DFT results

Formula  Space group  Functional  Volume [Å³/atom]  experiment
NbCuK₂S₄  Fddd  r2SCAN+rVV10  25.6  volume = 26.50 Å³/atom (diffraction)
Zn₃CdO₄  P3m1  r2SCAN meta-GGA  12.8  -